| crystal | symmetry | case | method | remark | result | experiment |
|---|---|---|---|---|---|---|
| NaCl-type AgF | - | - | r2SCANh | - | TO phonon at Γ 190 cm⁻¹ | zone-centre TO phonon 5.1 THz, or 170 cm⁻¹ (NaCl structure) |
| monoclinic Ba₃Ta₂Se₉ | P2₁/c, No. 14 | - | HSE06 | - | volume 29.4 Å³ per atom | volume 28.37 Å³/atom (273 K, diffraction) |
| rhombohedral Ni₃TeO₆ | R3, No. 146 | - | r2SCAN+rVV10 | in its own antiferromagnetic order | net magnetic moment 0.00 μB per atom | - |
| h-LuMnO₃ | P6₃cm, No. 185 | - | LDA | - | volume 11.2 Å³ per atom | volume 12.04 Å³/atom (diffraction) |
| monoclinic Ba(N₃)₂ | P2₁/m, No. 11 | - | r2SCAN0 | of the electrons alone, at long wavelengths | refractive index 1.68; birefringence 0.299 | - |
| Ga4SnSe7 | Pc | - | PBE+D3 | D3 may have made this false | theoretical band gap 1.75 eV | band gap 2.55 eV |
| trigonal EuCd₂P₂ | P-3m1, No. 164 | - | vdW-DF-cx | - | net magnetic moment 1.40 μB per atom | saturation moment per atom 1.38 μB (trigonal CaAl2Si2-type, 1.8 K, magnetometry) |
| CdFe₂O₄ spinel ferrite | - | - | revPBE+D3 | - | lattice constant a 8.752 Å | a = 8.69 Å (cF56) |
| orthorhombic KV₂O₄(IO₃)₃ | Ima2, No. 46 | - | HSEsol | - | lattice constant a 13.656 Å; lattice constant b 10.139 Å; lattice constant c 7.970 Å | a = 14.136, b = 10.201, c = 8.064 Å (293 K, diffraction, on the paper's own axes) |
| orthorhombic OsB₂ | - | - | r²SCAN | - | cohesive energy 7.07 eV per atom | - |
| cubic Bi₁₂SiO₂₀ | I23, No. 197 | r2SCAN-optimized structure | r2SCAN with independent particles and HSE06's gap, where absorption reaches 1 per μm | by direct transitions alone, 0.33 eV above the indirect gap | theoretical optical gap 3.94 eV | band gap 3.25 eV (sillenite, single crystal) |
| trigonal EuZn₂P₂ | P-3m1, No. 164 | - | PBE | - | lattice constant a 4.087 Å; lattice constant c 6.861 Å | a = 4.087 Å (trigonal CaAl2Si2-type, experimental lattice parameter from earlier work) |